First-principles data

MACE-MPA-0 (machine-learned potential) gives Zn₂GaPN₄ (I4̄, tetragonal) an incompressibility of 159 GPa.
BEEF-vdW predicts that V₅Te₄ (I4/m, tetragonal) (at 6 GPa) (remark: doubtful: the result may owe much to the strain of another method's geometry) has a total magnetic moment per atom of 0.06 μ_B/atom.
SCAN predicts that Mg₂TiO₄ (magnesium orthotitanate) (P3̄m1, trigonal) has a computed energy gap of 4.90 eV.
GGA-PBEsol predicts that BaAgPSe₄ (I4̄, tetragonal) (remark: doubtful: it relaxed to a cell whose proportions differ from the given one's by over 8%) has a lowest zone-center optical phonon frequency (negative if imaginary) of -29.06 1/cm, a reflectance at 589 nm of 21.51 %, a real refractive index (589 nm) of 2.670, an imaginary refractive index (589 nm) of 0.373, a real refractive index (193 nm) of 1.929 and an imaginary refractive index (193 nm) of 1.445.
LDA gives alpha-tungsten carbide (-0.75% biaxial strain in the (11-20) plane) a N(E) within ~0.2 eV of EF of 0.150 states/eV per atom, a ⟨vF⟩ of 5.568 10⁵ m/s, a strain energy Es of 3.285 meV/atom and a direction-averaged in-plane stress σip (positive for tension) of -7.056 GPa.
HSE predicts that PbTi₂SnO₆ (Amm2, orthorhombic) (-1.5% uniaxial strain along [100], other dimensions held) (remark: doubtful) has a mh* (harmonic average over directions) of 0.612 mₑ.
r²SCAN gives InAl2NSb2 (P3m1) (on the lattice of InAl2NAs2) a mean nearest-neighbour distance of 2.254 Å and an average nearest-neighbor distance at the 4-coordinate Sb site of 2.529 Å.
WC predicts that CaTiPb₂O₆ (F4̄3m, cubic) (on the lattice of CaZrPb2O6) has a computed lowest direct bandgap of 1.371 eV.
HSE gives Ti₂CrN₃ (I4/mmm, tetragonal) (-1.5% biaxial strain in the (001) plane) a total magnetic moment per atom of 0.28 μ_B/atom.
rVV10 gives C6H18BGaO (P21/c) (at 2 GPa) an average volume per atom of 7.5 A^3/atom. In experiments on C6H18BGaO (P21/c) at ambient pressure, the volume is 9.26 Å³/atom (190 K, diffraction).
WC predicts that A15 V3Sn (Pm-3n) (remark: doubtful: it includes the strain energy of another functional's geometry) has a formation enthalpy of -0.08 eV/atom. Experimentally, V3Sn (Pm-3n) has a formation enthalpy of -66.9 kJ/mol, or -0.173 eV/atom (cubic, 298 K).
r²SCAN+rVV10 predicts that C6H8N2O2 (P21/c) (at 8 GPa) has an average volume per atom of 6.7 A^3/atom. Experimentally, C6H8N2O2 (P21/c) at ambient pressure has a volume of 8.64 Å³/atom (173 K, diffraction).